Simulation summary

r2SCAN gives Mo2NiB2 [P4/mbm] a modulus of rigidity (G) of 162.2 GPa and a modulus of elasticity in tension of 415 GPa.
r2SCAN gives YIn2N3 [Pmn2_1] a V/N of 15 Å^3/atom.
HSE06 gives Na10CaIn8TiS20 [P2] a ΔEf of -1.1 eV/atom.
r2SCAN predicts that Co2Mn5S8 [Cm] has a bulk modulus K of 43 GPa.
HSE06 predicts that CaSeO4 [I4_1/a] has a calculated minimum direct band gap of 5.83 eV and a calculated band-gap energy (incl. SOC) of 5.78 eV.
r2SCAN predicts that the (100) surface of Ba2Fe3RuGe4 [C2] has a workfunction of 3.4 eV.
r2SCAN gives SiI4 [Pa-3] a V/N of 47 Å^3/atom. As measured, it has a volume of 42.98 Å³/atom (diffraction).
r2SCAN gives YSc5Fe10Be2 [Imm2] a calculated energy gap of 0.0 eV.
r2SCAN+rVV10 predicts that CsNdHgPo3 [Cmcm] has a bulk modulus K of 20 GPa.
r2SCAN gives LaCr3Sn [P21/m] a largest atomic magnetic moment of 2.97 μ_B, a saturation magnetisation μ_0M_s of 0.02 T and an abs((N_↑ − N_↓)/(N_↑ + N_↓)) at EF of 2 %.
PET-MAD, harmonic, on a structure that the potential relaxed and DFT didn't predicts that SnOS [I4/m] has a lowest Γ-point optical phonon frequency from a machine-learned potential (negative if imaginary) of 83 cm-1, a ML-potential frequency of the top Gamma-point phonon excluding the LO shift of 626 cm-1, a lowest cell-doubling zone-boundary phonon frequency (MLIP, imaginary modes shown as negative) of 24 cm-1, a MLIP minimum phonon frequency ω_min (negative if imaginary, otherwise 0) of 0 cm-1, a highest phonon frequency from a machine-learned interatomic potential of 634 cm-1 and a ⟨ωph⟩ (ML potential) of 285 cm-1.
G0W0@r2SCAN gives RbNa(NO3)2 [I-42d] a min. Eg^dir (G0W0, r2SCAN start) of 8.32 eV and an offset of the smallest direct gap above the band gap in G0W0 starting from r2SCAN of 0.00 eV.
r2SCAN+U predicts that Ni2IrO5 [P-1] has a V/N of 10 Å^3/atom.
r2SCAN+U predicts that Ni2Ga2O5 [C2/m] has a V/N of 10 Å^3/atom.
r2SCAN predicts that Ti3SnN [Pm-3m] has a calculated energy gap of 0.0 eV.
r2SCAN predicts that Ir2VO6 [P4_2/mnm] has a ΔEf of -1.5 eV/atom.